Simulation summary

Crystal	Symmetry	Case	Theory	Remark	Result	lab value
TiVO4	Cmmm	+3% biaxial strain in the (001) plane	DFT (LDA)	doubtful: the average over energy may be far from the value at the Fermi level itself, and can even change the other way	DOS near EF (about ±0.2 eV) 0.461 states/eV per atom	-
EuGaO3	C2/m	-	SevenNet-l3i5 (machine-learned potential)	-	volume per atom 14.5 Å^3/atom	-
Ga2SbB3N6	P3m1	-	PET-OMat-S (machine-learned potential)	-	stiffness matrix element C11 317.6 GPa; stiffness matrix element C12 170.5 GPa; stiffness matrix element C13 51.03 GPa; stiffness matrix element C33 404.5 GPa; stiffness matrix element C44 -176.1 GPa	-
Ca4Ni19In5	Pm	-	DFT-PBE	-	magnetic moment per atom 0.10 μB/atom	-
SC16 GaAs	Pa-3	-	PET-OMAD-S (machine-learned potential)	-	Vickers hardness (empirical model) 5.737 GPa; longitudinal wave velocity of the polycrystalline aggregate 4.388 km/s; polycrystalline shear wave velocity 2.571 km/s; Debye temperature from elastic constants 308.1 K	GaAs (F-43m): microindentation hardness = 7.5 GPa, longitudinal speed of sound = 5.24 km/s, transverse speed of sound = 3.35 km/s (single crystal, 300 K, piezoelectrically active shear mode), Debye temperature = 344 K (0 K)
ZnCdNF	P3m1	external pressure of 5 GPa	DFT-r2SCAN	-	DOS near EF (about ±0.2 eV) 0.090 states/eV per atom	-
Ba3Cr2MoO9	P63/mmc	-	PBE+U	-	calculated Eg sampled on the k-grid (possibly larger than the full-zone gap, set to 0 when less than 0.1 eV) 2.08 eV	-
Na9Ga4	Cmcm	external pressure of 2 GPa	DFT-r2SCAN	-	volume per atom 23.5 Å^3/atom	-
ordered InP0.5As0.5	P-4m2	under biaxial strain of -0.5% in the (001) plane	DFT-PBEsol	doubtful: the gap is so narrow that the bands may be crossed or inverted	calculated direct band gap 0.096 eV	-
Cd2Hg2S3Te	P3m1	-	Stillinger-Weber (force field)	-	minimum optical phonon frequency ω_min at the Γ point (imaginary modes negative) 37.84 cm⁻¹	-
Mn2PtPd3Ni6	Pmm2	-	DFT-PBE	-	DOS near EF (about ±0.4 eV) 1.097 states/eV per atom; near-EF spin polarization -38.16 %; max. atomic spin moment ms 3.640 μB	-
rhombohedral GeSe	-	-	DFT-PBEsol	-	volume per atom 21.9 Å^3/atom	GeSe (Pnma): volume = 22.91 Å³/atom (diffraction)
BaZrAg2Sb4	P4mm	-	DFT (LDA)	-	volume per atom 24.7 Å^3/atom	-
BiScO3	Pnma	-	SevenNet-l3i5+D3(BJ) (machine-learned potential)	-	energy relative to the P3m1 phase -165.0 meV atom⁻¹	-
A-type Dy2O3	-	-	DFT-PBE	-	DOS near EF (about ±0.2 eV) 4.916 states/eV per atom; near-EF spin polarization -100 %; max. atomic spin moment ms 4.877 μB	-
LiAgMn2O4	P2/m	-	DFT-PBE	-	average nearest-neighbor distance at the 6-coordinate Mn site 2.156 angstrom	-